Calculated properties

rock-salt MgSe [Fm-3m], P substituting for Mg, 1 in 16 by optB88-vdW (remark: doubtful: it includes the strain energy of another functional's geometry) → substitution energy 4.56 eV
K2NiCl4(100) slab [No. 139], 11.8 Å thick film by r²SCAN+rVV10 → magnetic moment 0.29 μB/atom
HfV6Ga6 [No. 71], neutral Ga antisite on the vanadium site (Ga_V) (site 1 of 2), 26-atom supercell, referenced to the pure elements by HSE06 (remark: doubtful: it includes the strain energy of another functional's geometry) → formation energy -0.31 eV
Mg2ZrTiO6 [No. 146] by HSE06+BSE → binding energy of the lowest direct exciton 1.078 eV, energy of the lowest bright exciton 4.521 eV, onset of strong absorption (10 per μm) 4.534 eV, reflectance at 589 nm 14.13 %, refractive index at 589 nm 2.205
Ca2Ni12P7 [No. 174], Sr replacing Ca (SrCa) (15-fold site), substitution level 1/4 by PBEsol → density of states within about 0.4 eV of the Fermi level 0.551 states/eV per atom
Zn3Sb2 [No. 2] by r2SCAN → volume 25.4 Å³/atom
NbPd2, (110) thin film, t ≈ 9 Å, outermost Nb atoms replaced with Ti by PBEsol → mean distance to the nearest neighbour 2.618 Å, height between the outermost atoms 6.896 Å, distance from a replaced site to the nearest atom of the rest of the film 2.626 Å
Ca3MgIn12 [No. 123] by r²SCAN+SOC (remark: doubtful) → density of states within about 0.4 eV of the Fermi level 0.449 states/eV per atom
Mg11YCu [C2/m], Li substituting for Mg (next to 1 Cu, 9 Mg and 2 Y), 2.27% Li by LDA (remark: doubtful) → density of states within about 0.4 eV of the Fermi level 0.503 states/eV per atom
Tl2MnCl2Br4 [I4/mmm], neutral Br vacancy, 36-atom cell, from the pure elements by r2SCAN → formation energy 0.48 eV
AuAl [P63/mcm], (0001) surface, 9.5 Å film by MACE-MPA-0 (machine-learned potential) → surface energy 0.76 J/m2
Cs2SrSn2Se4 [No. 12], neutral Se vacancy defect (VSe) (3-fold site), supercell of 27 atoms by DD-r²SCANH (remark: doubtful) → calculated widest gap near the Fermi level 1.008 eV
AcYTl2Se4 [P2/m], neutral Y-on-Tl antisite (site 1 of 2), 32-atom cell by r2SCAN → mean outward shift of the defect site's first shell of neighbours -0.275 Å, largest shift of a host atom 0.325 Å
Sb2Se2Te [No. 166] by r²SCAN+rVV10 → calculated widest gap near the Fermi level 0.546 eV, calculated gap between filled and empty levels 0.546 eV
Pd8In, (110) film, about 12 Å thick ({100} on the underlying cubic axes) by r2SCAN → density of states within about 0.2 eV of the Fermi level 1.164 states/eV per atom
Hf2Pt3Se5Te5 [No. 8], As replacing Se (AsSe) (site 1 of 5), substitution level 1/10 by r²SCAN+D3(BJ) → density of states within about 0.4 eV of the Fermi level 0.166 states/eV per atom
Ba2Ag3In6 [P-62m] by HSE06 → calculated band gap 0.00 eV
H2MnOCl2 [No. 62] by N12 (remark: doubtful: it includes the strain energy of another functional's geometry) → formation energy -0.97 eV/atom [measured: formation enthalpy -789.6 kJ/mol, or -1.364 eV/atom (298 K, quoted from the National Bureau of Standards tables)]
Fe3Ga, (10-10) thin film, t ≈ 13 Å, outermost Fe atoms replaced with Ti by BEEF-vdW (remark: doubtful) → density of states within about 0.2 eV of the Fermi level 0.778 states/eV per atom, spin polarisation near the Fermi level -36.99 %, largest spin moment on one atom 2.209 μB
Pd2AuZn [Fm-3m], (110) surface, 11.0 Å film by PBEsol → density of states within about 0.2 eV of the Fermi level 0.271 states/eV per atom
Au2CuIn2Sn [P-4m2], Pd substituting for Cu, 1 in 4 by MACE-MPA-0 (machine-learned potential) → substitution energy -0.60 eV
Hf2Au2In [No. 136], Pb replacing In (PbIn), substitution level 1/8 by HSE06 → density of states within about 0.4 eV of the Fermi level 0.434 states/eV per atom
ZnSb2(001) slab [No. 14], 4.3 Å thick film by r2SCAN → ionization potential 5.10 eV
LaInO3 [No. 194] by HSE06 → calculated band gap 3.67 eV